DFT results

In4AlPAs4 (Imm2) / vdW-DF2 / calculated electronic band gap: 0.0 eV
Cr3W6Ta2 (C2/m) / PET-OMat-S (machine-learned potential) / lowest zone-centre optic mode frequency (negative when imaginary): 55.06 cm⁻¹
silicon(IV) bromide (C2/c) / DFT (LDA) / median optical transition energy: 8.505 eV
Ti2Fe2Rh2SiAl (P-4m2) / PET-OMat-S (machine-learned potential) / Voigt–Reuss–Hill shear modulus: 91.37 GPa / modulus of elasticity (Hill average): 239.2 GPa / elastic stiffness c11: 338.7 GPa / elastic stiffness c12: 125.9 GPa / elastic stiffness c13: 161.3 GPa / elastic stiffness c33: 300.3 GPa
MoZrSeTe3 (P3m1) / DFT (LDA) / mean density of states in a window of roughly ±0.4 eV centred on E_F: 0.358 states/eV per atom
BaSn2O3 (C2/c), under 2 GPa pressure / GW (G0W0@HSE06) / calculated electronic band gap: 2.3 eV
Cs2In3I2Br3 (C2/m) / SevenNet-0 (machine-learned potential) (remark: doubtful: it relaxed to a cell whose proportions differ from the given one's by over 8%) / bulk modulus: 8 GPa
PtZn (Pmmn) / DFT-PBEsol / volume: 14 Å³/atom; vs experimental value: PtZn (P4/mmm): volume = 14.40 Å³/atom (diffraction)